Calculated properties

At the r2SCAN level, KTaWO₆ (R3m, No. 160) shows a volume of 13 Å³/atom. According to Boltzmann equation in PET-MAD (on a structure that the potential relaxed and DFT didn't), CsNa₂Ag₃P₂ (R3̄m, No. 166) (temperature: 300) has a free path beyond which half of the heat is carried at 300 K by the Boltzmann equation in a learned potential of 4.7 nm. At the PBEsol level, KBiTi₂O₆ (Pmc2₁, No. 26) shows a volume of 12 Å³/atom. At the r2SCAN level, LiOs₂Be₇Si₂ (P3m1, No. 156) shows a density of 7.22 g/cm³, an energy above competing phases of 50 meV/atom, a cohesive energy of 4.78 eV/atom and a states at Fermi level of 0.21 per eV per atom. According to r2SCAN+rVV10, Cr(SH)S (R3m, No. 160) has a formation energy of -0.7 eV/atom. At the r2SCAN level, ThPtHg₂ (F4̄3m, No. 216) shows a magnetic moment of 0.0 μB/atom. According to r2SCAN, PbBiO₂Br (I4mm, No. 107) has a density of 8.46 g/cm³, an energy above competing phases of 14 meV/atom and a cohesive energy of 3.75 eV/atom. At the r2SCAN+rVV10 level, NaI₃Br₃ (P1, No. 1) shows a magnetic moment of 0.0 μB/atom. According to the Bethe-Salpeter equation (on r2SCAN's bands), RbNaBaH₄ (I4mm, No. 107) has a binding energy of the lowest singlet exciton by the Bethe-Salpeter equation of 0.741 eV and a height of the lowest singlet exciton above the lowest triplet of 357.1 meV. When AgInS2 (chalcopyrite, I-42d) is measured, the band gap is 1.9 eV. According to HSE06, AgInS₂ (R3̄m, No. 166) has a calculated band gap of 0.9 eV. According to r2SCAN+rVV10, TaOCl₃ (Immm, No. 71) has a static dielectric constant of 21. According to rev-vdW-DF2, PtP₂S₇ (C2, No. 5) has a density of 3.22 g/cm³. According to linear response in PBEsol, RuIrInSn₃ (R3m, No. 160) has an electron-phonon coupling λ of 0.83. At the r2SCAN, for the best-conducting or the mean polarisation level, Mg₄Pt₃Sb₄ (P4̄3m, No. 215) shows an energy of the lowest plasmon for the best-conducting or the mean polarisation of 15.45 eV. At the r2SCAN+rVV10 level, Nb3TeI7 (P63mc) shows a calculated band gap of 0.7 eV. According to evGW0, Cd₂PI (I4̄2d, No. 122) has a calculated band gap of 2.4 eV. At the r2SCAN level, YPt₄Ge₁₂ (Im3̄, No. 204) shows a density of 8.99 g/cm³, a cohesive energy of 4.66 eV/atom and a states at Fermi level of 0.522 per eV per atom. At the linear response in r2SCAN level, BaIr2BP (I4mm) shows an electron-phonon coupling λ of 0.23. According to r2SCAN, Cs₂MoO₄ (Cm, No. 8) has a calculated least direct gap of 5.01 eV. At the DD-r2SCANH level, rock-salt LiCl (Fm-3m) shows an excess of the least direct gap over the band gap by DD-r2SCANH of 0.00 eV. When KPb2Br5 (monoclinic, P21/c) is measured, the optical gap is 3.46 eV (optical absorption edge). At the DD-r2SCANH with spin-orbit coupling level, KPb2Br5 (I4/mcm) shows a calculated band gap of 3.9 eV. According to r2SCAN, MgRhSn (F4̄3m, No. 216) has a volume of 20 Å³/atom. According to r2SCAN+rVV10, SrZn₂P₂ (P3̄m1, No. 164) has a volume of 20 Å³/atom. According to r2SCAN, K₂Ra (P6₃/mmc, No. 194) has a density of 2.24 g/cm³, an energy above competing phases of 72 meV/atom, a cohesive energy of 0.98 eV/atom and a states at Fermi level of 0.85 per eV per atom.